| Crystal | Symmetry | Case | Functional | Remark | Result | experiment |
|---|---|---|---|---|---|---|
| Tb2NBr3 | C2/m | - | r2SCAN+rVV10 | 4f moments left out | net magnetic moment μ 0.00 μB/atom | - |
| Re5B6 | P63/mmc | - | DFT (r2SCAN) | - | rigidity modulus 263 GPa; tensile modulus 635 GPa | - |
| alpha-manganese dioxide | - | - | r2SCAN+U | - | computed lowest direct bandgap 1.99 eV | MnO2 (P42/mnm): band gap = 0.26 eV (powder) |
| ordered GaSb0.125As0.875 | Pmm2 | - | hybrid DFT (HSE06) | - | computed bandgap 0.85 eV | - |
| TaNb5C6 | C2/m | dilute O impurity | DFT (r2SCAN) | - | ΔH_sol(O on C site) -3.11 eV; solution energy of O on the C site at saturation 0.63 eV; change in supercell volume on replacing one carbon atom with oxygen 1.2 Å3 | - |
| LuWN3 | C2/c | - | hybrid DFT (HSE06) | - | computed lowest direct bandgap 3.21 eV; computed band gap including spin-orbit coupling 3.15 eV | - |
| Ho2AlGe2 | Immm | H_i center | DFT (r2SCAN) | 4f moments left out | H–host binding energy for a single guest atom 0.45 eV; relaxation volume of one H interstitial -0.1 Å3; change in total magnetic moment of the cell on adding one H atom 0.00 μB | - |
| GaAl2N3(310) surface | Cmc21 | - | DFT (r2SCAN) | - | ionization potential (IP) 5.81 eV | - |
| TlGaO2 | I-42d | - | r2SCAN+rVV10 | - | density 8.09 g/cc; ΔE vs. competing phases 29 meV/atom; cohesive energy per atom 4.35 eV per atom | - |
| L12 FePt3(111) surface | Pm-3m | - | DFT (r2SCAN) | - | surface energy γ 1.88 J m-2 | - |
| MgNiO3(0001) surface | P-31c | - | HSE06, as a correction to r2SCAN+rVV10 | - | HSE06 ionization potential 9.29 eV; hybrid-functional (HSE06) electron affinity at the most stable facet 6.46 eV | - |
| zinc tetraborate | Cmcm | - | DFT (r2SCAN) | - | rigidity modulus 137 GPa; tensile modulus 346 GPa | - |
| Pb2As2O7 | Imma | - | DFT (r2SCAN) | - | E_f -1.22 eV per atom | - |
| MgMo3B8 | Fmmm | - | DFT (r2SCAN) | - | rigidity modulus 193 GPa; tensile modulus 471 GPa | - |
| BaAuSi | P63/mmc | V_Ba^0 center, under barium-rich conditions | DFT (r2SCAN) | - | E_f 3.78 eV | - |
| Pd20Sn13 | C2 | - | DFT (r2SCAN) | - | rigidity modulus 39 GPa; tensile modulus 107 GPa | - |
| Ca2Y4NiGaGe4 | P21/m | - | DFT (r2SCAN) | - | computed bandgap 0.00 eV | - |
| Li6SrCa3P2N8 | P21/c | - | HSEsol | - | atomic volume 11.9 Å³/atom | - |
| aluminium phosphide | P63 | - | DD-RSH-CAM | - | computed bandgap 2.98 eV | AlP (F-43m): band gap = 2.43 eV |
| ordered Sr0.5Ca0.5O2(111) surface | C2 | - | DFT (r2SCAN) | - | surface energy γ 0.68 J m-2 | - |
| Zn17Zr17TaN36 | Cm | - | DFT (r2SCAN) | - | rigidity modulus 83 GPa; tensile modulus 217 GPa | - |
| ordered Ga0.25Al0.75N | P63mc | - | DFT (r2SCAN) | - | computed bandgap 4.15 eV | Ga0.25Al0.75N (alloy, wurtzite, P63mc): band gap = 5.25 eV (film, 300 K, deep-UV photoluminescence) |
| AgBiNiTeO6 | Pc | - | r2SCANh | - | computed bandgap 3.07 eV | - |
| bismuth triselenide | C2/m | - | r2SCAN+rVV10 | - | atomic volume 29.8 Å³/atom | Bi2Se3 (R-3m): volume = 28.38 Å³/atom (diffraction) |
| Y2Co2BeSi | C2/m | - | DFT (r2SCAN) | - | computed bandgap 0.00 eV | - |
| Sc2Hf5Ti2N10 | Cmcm | - | DFT (r2SCAN) | - | density 9.50 g/cc; ΔE vs. competing phases 19 meV/atom; cohesive energy per atom 7.11 eV per atom; electronic DOS g(EF) 0.20 per eV per atom | - |
| Rh6PdHg3Ga6 | P4/mmm | - | DFT (r2SCAN) | - | computed bandgap 0.00 eV | - |
| VTe3 | Cmcm | - | r2SCAN+rVV10 | - | exfoliation energy (E_exf) 26.4 meV/Å^2; exfoliation energy without dispersion correction 6.7 meV/Å^2 | - |
| BaHf2ZrN4 | R-3m | - | DFT (r2SCAN) | - | E_f -1.70 eV per atom | - |
| Al3TiN4 | Pmn21 | - | r2SCANh | - | computed lowest direct bandgap 1.39 eV; density 3.51 g/cc; ΔE vs. competing phases 214 meV/atom | - |
| SrAl47Si16 | I4/mmm | - | DFT (r2SCAN) | - | atomic volume 15.8 Å³/atom | - |
| Sc9Hf11C4N16 | C2/m | - | DFT (r2SCAN) | - | density 9.40 g/cc; ΔE vs. competing phases 22 meV/atom; cohesive energy per atom 7.25 eV per atom; electronic DOS g(EF) 0.16 per eV per atom | - |